DFT results

Formula	Symmetry	System	Method	Remark	Result	experiment
WVS4	No. 164	-	r²SCAN+rVV10	-	net moment 0.2 μB per atom	-
Ga4Se3S	P3m1	+5.4% shear strain between [11-20] and [0001]	TASK	-	theoretical smallest direct gap 2.098 eV	-
Ti2InC	P63/mmc	-	SCAN	doubtful: it includes the strain energy of another functional's geometry	energy of formation -0.8 eV per atom	-
stannic oxide	No. 227	-	r2SCAN	-	volume 29 Å³ per atom	SnO2 (P42/mnm): volume 11.92 Å³/atom (diffraction)